Simulation summary

Compound; Symmetry; System; Functional; Remark; Result; measured
K2Y2S3O; Pm; -; r²SCAN; doubtful; electron effective mass 0.61 mₑ; -
Ga1 Te1; -; 2D sheet; PBE; -; average in-plane Young's modulus of the sheet 53.27 N/m; -
BiTaO4; P-4m2; -; r²SCAN; -; computed minimum vertical band gap 1.686 eV; BiTaO4 (P-1): band gap 3.06 eV (powder, UV-vis diffuse reflectance)
Co3 Ru1 Si8; Cmmm; -2.25% equibiaxial strain in (001), other strain components zero; PBEsol; -; "density of electronic states g(E) within roughly 0.4 eV on either side of the Fermi level 0.368 states/eV per atom; average of the two in-plane principal stresses (tension taken as positive) -10.79 GPa"; -
O6 Sn1 Sr2 Ti1; Amm2; fixed Ba₂TiSnO₆ cell; PBEsol; -; "average nearest-neighbor distance 2.091 angstrom; average nearest-neighbor distance at the 12-coordinate Sr site 2.883 angstrom"; -
Ba2Bi; I4/mmm; +2% biaxial strain in the (001) plane; SCAN; -; density of electronic states g(E) within roughly 0.2 eV on either side of the Fermi level 0.465 states/eV per atom; -
rock-salt InN; -; P = 3 GPa; PET-OMat-S (machine-learned potential); -; bulk modulus K 167 GPa; InN (rock-salt, Fm-3m): bulk modulus 163 GPa (high-pressure phase, zero-pressure value, energy-dispersive XRD)
Zr2FeSe2S2; Cm; -1% biaxial strain in the (001) plane; PBE; -; "maximum site-projected spin moment 2.209 μ_B; ΔE vs. the undeformed cell 1.677 meV atom⁻¹; average of the two in-plane principal stresses (tension taken as positive) -1.191 GPa"; -
Mn1 Ni6 Pt1; P4/mmm; P = 20 GPa; MACE-MPA-0 (machine-learned potential); -; cell volume per atom 10.9 Å³/atom; -
Ba2 La1 Nb1 O6; C2/m; -; LDA; -; hole effective mass (harmonic mean over directions) 1.509 mₑ; -
I6 Na2 Pb1 Sn1; P4/mmm; P = 6 GPa; PBEsol; without LO-TO splitting; highest-frequency Γ mode without LO–TO splitting 177 cm-1; -
RhCuAl4; P4/mmm; -; PET-OMat-S (machine-learned potential); -; bulk modulus K 108 GPa; -
ordered Cd₀.₆Zn₀.₄O; R3̄m; uniaxially strained by -1% along [0001]; r²SCAN; -; cell volume per atom 11.6 Å³/atom; -
vacancy-ordered double perovskite K₂TiCl₆; Fm3̄m; -; GW (G0W0@PBE); -; computed minimum vertical band gap 4.636 eV; -
Fe2 K2 O4 Rb1; Fdd2; -; PBE+U; -; enthalpy of formation -1.59 eV atom⁻¹; -
Mn2NiZnAl4; Pmmm; -; PBE; -; "cell parameter a 2.808 angstrom; b lattice parameter 5.613 angstrom; length of lattice vector c 6.777 angstrom; D_calc 5.315 g/cm3; average nearest-neighbor distance 2.588 angstrom; shortest bond length from Mn to its first coordination sphere 2.565 angstrom"; -